DFT results

When the (310) facet of cubic Pb4Bi3 in I-43d is calculated with r²SCAN+rVV10, the E_surf is 0.5 J/m^2. When rhombohedral GeSiTe3 in R3m is calculated with r²SCAN+rVV10, the K0 is 34 GPa. We ran r2SCAN on K2NiP2 in Cmcm and found that its calculated min. direct gap is 0.78 eV. We ran r2SCAN on tetragonal AgP3 in I-42d and found that its K0 is 83 GPa. When tetragonal BaTe2 in I4/mmm (temperature: 600, bands: hse06, doping: 20) is calculated with Boltzmann transport at a constant relaxation time (r²SCAN's bands fitted to HSE06's, with spin-orbit coupling), the S (n-type, 10²⁰ cm⁻³, 600 K, constant τ) is -346 μV/K, the inertial (conductivity) effective mass at 600 K with 10²⁰ electrons/cm³ is 0.66 m_e, the complexity factor (n-type, 10²⁰ carriers/cm³, 600 K) is 11.6, the peak thermoelectric power factor (PF) for electrons at 600 K with a constant relaxation time of 10 fs is 132.6 μW/(cm K²), the best-axis power factor S²σ at optimal electron doping at 600 K for a relaxation time of 10 fs is 381.2 μW/(cm K²) and the ratio of the maximum n-type power factor along the best axis to the worst-axis power factor at the same carrier concentration and 600 K is 26.3. We ran r2SCAN on the (100) facet of orthorhombic PbO in Ibam and found that its E_vac − E_VBM is 4.9 eV. We ran r2SCAN on rhombohedral RbPbNb3MoO12 in R3m and found that its formation enthalpy is -2.5 eV per atom. When the (001) facet of orthorhombic Ga2TeSe2 in Pmmn is calculated with r²SCAN+rVV10, the E_surf is 0.1 J/m^2. We ran phonons at Γ and the response to a field (r²SCAN) on tetragonal ZnPbP8 in P4/nmm (temperature: 600, bands: hse06, carriers: holes, doping: 19) and found that its static permittivity entered in the AMSET transport calculation is 20.8 and its effective POP energy is 14 meV. When GeSi2P4 in I-42m is calculated with r2SCAN, the K0 is 66 GPa. When monoclinic Sr4PbO5 in C2/m is calculated with HSE06, the calculated min. direct gap is 3.90 eV. In experiments on MgCr2O4 (Fd-3m), the volume is 10.33 Å³/atom (diffraction). We ran r²SCAN+U on magnesiochromite (MgCr2O4) and found that its cell volume per atom is 10 Å3/atom. We ran Meep, on r²SCAN+rVV10 with the gap of HSE06 on trigonal BiTiSbO6 in P312 and found that its extinction ratio of the wire-grid polariser at a wavelength of 193 nm is 38.3 dB and its wire grid polarizer transmission (193 nm) is 25 %. We ran r2SCAN on TaW2B in Pmmn and found that its K0 is 312 GPa. When AlGe8Sb in Imm2 is calculated with r²SCAN+rVV10, the K0 is 68 GPa. We ran r2SCAN on YNi4As2 in P42/mnm and found that its electrical resistivity at 300 K is 41 uOhm cm. We ran r2SCAN on cubic DyNi4In in F-43m and found that its K0 is 150 GPa. When cubic Ca3LaSb3 in P2_13 is calculated with HSEsol (remark: without LO-TO splitting), the highest phonon wavenumber at q = 0 (without LO–TO splitting) is 195 cm⁻¹. When cubic Rb3LiAg2Si3Te9 in P2_13 (temperature: 300) is calculated with r²SCAN+rVV10, the c-axis lattice thermal conductivity at 300 K from the Boltzmann transport equation with r2SCAN is 0.17 W m-1 K-1. We ran a fit to the RPA's screening (on r²SCAN's bands) on monoclinic Ac2Ge2O7 in P2_1/c and found that its inverse screening radius is 1.35 Å⁻¹. When trigonal NaLi2Y2Zr4N8 in P3m1 is calculated with PBEsol, the formation enthalpy is -1.5 eV per atom. When triclinic Ta12C7N in P1 is calculated with r2SCAN, the cell volume per atom is 13 Å3/atom. When triclinic Cu3Cd6In3Sn2S14 in P1 is calculated with r²SCAN+rVV10, at 0 K, by one route, the spontaneous polarisation is 7.3 μC/cm2. We ran r2SCAN on RhNbO4 in I41md and found that its magnetization M is 0.0 μB per atom.